formula; space group; system; expt.; functional; remark; result
Be2GeSiAs4; Ama2; -; -; hybrid DFT (HSE06); -; atomic volume 19.2 Å³/atom
mercury lead zinc telluride HgPbZn2Te4; C2/m; -; -; DFT-PBEsol; -; atomic volume 26.0 Å³/atom
Ca3SiO; Pnma; at 3 GPa; Ca3SiO (Pnma) at ambient pressure: band gap = 0.87 eV (powder, diffuse reflectance); GW (G0W0 from HSE06); -; theoretical lowest direct bandgap 0.847 eV
C14H12Br4; P-1; at 0.5 GPa; -; rVV10; -; theoretical VBM–CBM gap 2.07 eV
scandium tungsten fluoride ScWF6; Fm-3m; -; -; optB88-vdW; -; atomic volume 16.8 Å³/atom
InGaAlSb3; Cm; +3% uniaxial strain along [001], other dimensions held; -; GW (G0W0 from r2SCAN); -; theoretical lowest direct bandgap 0.858 eV
strontium magnesium lead nitride SrMg3PbN4; Cm; -1.5% uniaxial strain along [001]; -; DFT (LDA); -; theoretical VBM–CBM gap 0.37 eV
Ni4Sr2GeP3; Amm2; -; -; MACE-MPA-0 (machine-learned potential); without LO-TO splitting; top zone-centre optical mode 299 cm⁻¹